As measured, InP (P63mc) has a band gap of 1.42 eV (nanostructure, 300 K, photoluminescence). Calculations on wurtzite InP (P63mc) (-1% uniaxial strain along [0001]) with GW (G0W0@PBE) yield a theoretical band gap of 1.22 eV.